First-principles data

| Crystal | Symmetry | System | experiment | Theory | Remark | Result |
|---|---|---|---|---|---|---|
| Sn2Sb2Se5 | Cm | - | - | revPBE | - | calculated bandgap 0.00 eV |
| NaSnN (11-20) surface | P63mc | 8.3 Å thick film | - | DFT-PBEsol | - | E_vac − E_CBM 2.85 eV |
| Cd2Hg2TeSe3 | P3m1 | - | - | DFT-PBEsol | - | mixing energy relative to CdHgTe2 and CdHgSe2 in the P3m1 structure 5.731 meV atom⁻¹ |
| Hf2TaSe6 | P-3m1 | - | - | DFT-PBE | - | average DOS within approximately ±0.4 eV of the Fermi level 0.263 states/eV per atom |
| CsGaS2-mC16 | C2/c | (001) surface, 13.8 Å film | - | DFT-PBE | - | average nearest-neighbour interatomic distance 2.617 Å; geometric slab thickness excluding atomic radii 12.77 Å; smallest interatomic separation 2.141 Å |
| RuNiGe2 | P21/m | - | - | DFT-PBEsol | - | mean atomic volume 13.9 A^3/atom |
| Cd3ZnTe4 | P3m1 | neutral point defect v_Zn, 32-site supercell | - | DFT-PBE | - | average outward breathing displacement of the defect's nearest neighbours -0.060 Å; maximum displacement of a host atom from its unrelaxed position 0.310 Å |
| CoNiSi4 (100) surface | Pmmn | 3.8 Å thick film | - | DFT-PBEsol | - | average nearest-neighbour interatomic distance 2.282 Å; geometric slab thickness excluding atomic radii 2.063 Å; smallest interatomic separation 2.271 Å |
| SrTiGeO5 | P21/c | neutral point defect v_O (site 4 of 5), 32-atom host supercell, chemical potentials taken from the elemental phases | - | DFT-PBEsol | - | E_f 5.62 eV |
| Li2Mn3NbO8 | C2/m | neutral O vacancy (next to 1 Li and 3 Mn), 28-atom cell | - | PBEsol+U | doubtful: the moment doesn't fit the electron count, so bands are partly filled on this k-mesh | total magnetic moment per cell 7.332 μB; maximum atom-resolved spin moment 4.461 μB |
| Hf2N2S | P63/mmc | - | - | DFT-PBEsol | - | lowest zone-center optical phonon frequency (negative if imaginary) 53.46 1/cm; average ε_∞ 8.878; polarization-averaged long-wavelength refractive index 2.979 |
| low quartz (silicon(IV) oxide) | - | (0001) surface plane, 9.1 Å thick film | bulk SiO2 (P42/mnm): optical gap = 8.75 eV (single crystal, 290 K, optical absorption threshold) | HSE06@PBE | - | calculated lowest direct band-gap energy E_dir 5.713 eV |
| rubidium aluminate (010) surface | Pna21 | 11.9 Å thick film | - | DFT-r2SCAN | - | calculated bandgap 3.39 eV |
| SbNbSe4 | P2/m | - | - | rVV10 | - | average DOS within approximately ±0.2 eV of the Fermi level 0.217 states/eV per atom |
| Cd8SeS3Te4 | P3m1 | - | - | DFT-PBEsol | - | mixing energy relative to Cd2STe and Cd2SeTe in the P3m1 structure -0.067 meV atom⁻¹; Voigt–Reuss–Hill shear modulus 12.07 GPa; E_VRH 33.63 GPa; elastic modulus C11 68.80 GPa; elastic modulus C12 45.49 GPa; elastic modulus C13 39.68 GPa |
| fcc copper (001) surface | - | 5.5 Å thick film | Cu (Fm-3m): mean surface energy = 1.6 J/m² (just below melting point, approximate) | SevenNet-0 (machine-learned potential) | - | surface energy per unit area 1.45 J m-2 |
| TaVC2 | R-3m | point defect Mo_Ta, 1 in every 7 substituted | - | DFT (LDA) | doubtful: it includes the strain energy of another functional's geometry | substitution energy 1.40 eV |
| GeSiO4 | P-421m | - | - | GLLB-SC | - | calculated lowest direct band-gap energy E_dir 5.011 eV |
| TiBrCl | P4/nmm | (100) surface, 6.9 Å film | - | DFT-PBEsol | - | maximum atom-resolved spin moment 2.161 μB |
| In2GaBAl4N8 | Cm | - | - | DFT-r2SCAN | - | calculated bandgap 2.42 eV |
| Sc3InGa2N6 | Cm | point defect Zn_Ga (site 2 of 2), 1 in every 4 substituted | - | DFT-PBEsol | - | substitution energy 1.74 eV |
| TaNb2C3 | P2/m | - | - | DFT (LDA) | - | average DOS within approximately ±0.4 eV of the Fermi level 0.352 states/eV per atom |
| hafnium(IV) silicate (110) surface | I41/amd | 7.0 Å thick film | - | DFT-PBEsol | - | surface energy per unit area 1.38 J m-2 |
| AlGaPAs | I212121 | - | - | DFT (LDA) | - | mixing energy relative to Al2PAs and Ga2PAs in the P-4m2 structure 3.316 meV atom⁻¹ |